First-principles data

Compound & Space group & Case & Method & Remark & Result & measured \\
\hline
ScVMo$_{2}$ & P2/m, #10 & -1.5% biaxial strain parallel to (010) & revPBE & - & cell volume per atom 16.4 Å3/atom & - \\
WMoO$_{6}$ & - & freestanding sheet, biaxial in-plane strain ε = +1.5% & GGA-PBE & doubtful & electron affinity (EA) 7.17 eV & - \\
ZnPdO$_{2}$ & Pmna, #53 & +1% biaxial strain parallel to (010) & GGA-PBE & - & harmonic mean of the directional hole effective masses 1.220 m0; energy difference ΔE with respect to the unstrained lattice 1.283 meV/atom; average in-plane stress (σ$_{xx}$ + σ$_{yy}$)/2 (tensile > 0) 1.657 GPa & - \\
cubic perovskite lanthanum manganite & - & - & GGA-PBE & - & cell length a 3.913 angstrom; mass density 6.704 g/cm3; avg. NN distance r$_{NN}$ 2.118 angstrom & LaMnO3 (Pnma): density 6.57 g/cm³ \\
Sc$_{5}$AlN$_{6}$ & C2/m, #12 & ε_[100] = +1%, uniaxial & GGA-PBE & - & theoretical direct gap E$_{g}$,dir 0.239 eV & - \\
FePt$_{5}$ & P$\bar{3}$m1, #164 & - & GGA-PBE & - & net magnetization 0.61 μB per atom & - \\
rock-salt indium nitride & - & - & MS2 & - & cell volume per atom 12.5 Å3/atom & InN (P63mc): volume 15.39 Å³/atom (diffraction) \\
KSbV$_{2}$O$_{8}$ & R$\bar{3}$, #148 & - & PET-OMat-S (machine-learned potential) & - & single-crystal elastic constant C44 18.17 GPa; ν$_{H}$ 0.040; v$_{L}$ (polycrystal) 3.994 km s⁻¹; transverse sound velocity v$_{t}$ of the polycrystalline aggregate 2.764 km s⁻¹; Debye characteristic temperature from elastic data 349.3 K & - \\
C & Fd-3m & +2% biaxial strain in the (110) plane & PBEsol+D3(BJ) & - & cell volume per atom 5.8 Å3/atom & unstrained C (Fd-3m): volume 5.67 Å³/atom (323 K, diffraction) \\
WZ indium phosphide & - & - & HSE & - & theoretical direct gap E$_{g}$,dir 1.328 eV & InP (P63mc): band gap 1.42 eV (nanostructure, 300 K, photoluminescence) \\
Mg4PbP2Sb2 & P4/mmm & on the lattice of Mg4PbP2As2 & GGA-PBEsol & - & density of states N(E) averaged over approximately E$_{F}$ ± 0.2 eV 0.535 states/eV per atom & - \\
FeAg & R$\bar{3}$m, #166 & - & WC & - & net magnetization 1.42 μB per atom & - \\
Ag$_{2}$NiSn & Pm, #6 & +2.25% (001) biaxial strain, out-of-plane dimension fixed & DFT-LDA & - & theoretical band gap 0.00 eV & - \\
platinum disulfide & P$\bar{3}$m1, #164 & -1% biaxial strain parallel to (0001) & DFT-LDA & without LO-TO splitting & ω$_{max}$(Γ) 355 cm-1 & PtS2 (P-3m1): highest zone-centre phonon 343 cm⁻¹ (film, Raman) \\
HfSi$_{2}$N$_{4}$ & P2$_{1}$/m, #11 & - & GFN1-xTB (tight binding) & doubtful & CBM effective mass 5.16 m0 & - \\
VWN2 & P-6m2 & - & GGA-PBEsol & - & density of states N(E) averaged over approximately E$_{F}$ ± 0.2 eV 0.465 states/eV per atom; average Fermi velocity 4.507 10⁵ m/s & - \\
ZrTi$_{3}$O$_{8}$ & P1, #1 & constrained to the Hf$_{3}$ZrO$_{8}$ lattice & HSEsol & - & theoretical band gap 3.97 eV & - \\
ScSbSeTe$_{2}$ & P2$_{1}$/m, #11 & -1.5% biaxial strain parallel to (001) & r²SCAN+D3(BJ) & - & cell volume per atom 29.7 Å3/atom & - \\
TaNbCo6 & P4/mmm & at 12 GPa & GGA-PBE & - & cell volume per atom 11.5 Å3/atom & - \\
K3NaS2O8 & P-3m1 & at 2.5 GPa & GGA-PBEsol & doubtful & harmonic mean of the directional hole effective masses 4.035 m0 & - \\
BiSb$_{3}$Te$_{6}$ & - & freestanding sheet & HSE & - & electron affinity (EA) 4.37 eV & - \\
Na$_{6}$S$_{5}$O & P3, #143 & ε_[1$\bar{1}$00] = +2%, uniaxial & GGA-PBEsol & - & cell length a 7.588 angstrom; unit-cell edge length c 5.293 angstrom; mass density 2.006 g/cm3; avg. NN distance r$_{NN}$ 2.269 angstrom; shortest center-to-vertex distance in the O coordination polyhedron 1.718 angstrom; first-shell O bond distance (max.) 1.718 angstrom & - \\
Fe$_{2}$CoNi & P4/mmm, #123 & - & PET-OMat-S (machine-learned potential) & - & cell volume per atom 11.4 Å3/atom & - \\
ZrC$_{12}$ & Fm$\bar{3}$m, #225 & - & RPBE & - & density of states N(E) averaged over approximately E$_{F}$ ± 0.4 eV 0.440 states/eV per atom & - \\
Al$_{4}$HfZrC$_{5}$ & R3m, #160 & - & optB88-vdW & - & density of states N(E) averaged over approximately E$_{F}$ ± 0.4 eV 0.159 states/eV per atom & - \\
Ag$_{2}$CdMnCl$_{6}$ & R3, #146 & - & GGA-PBEsol & - & cell volume per atom 22.3 Å3/atom & - \\
delafossite copper aluminum oxide & R$\bar{3}$m, #166 & +2.4% biaxial strain parallel to (0001) & GW (G₀W₀@PBE) & - & theoretical band gap 3.00 eV & - \\
NiSc & Pm$\bar{3}$m, #221 & -3% biaxial strain parallel to (001) & GGA-PBEsol & without LO-TO splitting & ω$_{max}$(Γ) 212 cm-1 & - \\
CoNiGeSi & P21 & +2% biaxial strain in the (001) plane & GGA-PBE & - & cell length a 4.671 angstrom; b 4.650 angstrom; unit-cell edge length c 4.498 angstrom; mass density 7.423 g/cm3; avg. NN distance r$_{NN}$ 2.378 angstrom; shortest center-to-vertex distance in the Ge coordination polyhedron 2.388 angstrom & - \\
tungsten mononitride & P6$_{3}$mc, #186 & - & GGA-PBE & - & density of states N(E) averaged over approximately E$_{F}$ ± 0.4 eV 0.387 states/eV per atom & - \\
Sc$_{5}$PtSb$_{3}$ & P6$_{3}$/mcm, #193 & +3% biaxial strain parallel to (0001) & GGA-PBE & - & out-of-plane strain ε$_{⊥}$ for the (0001) orientation -1.780 % & - \\
ScYAl$_{2}$O$_{6}$ & Imm2, #44 & - & GW (G₀W₀@PBE) & - & theoretical direct gap E$_{g}$,dir 6.174 eV & - \\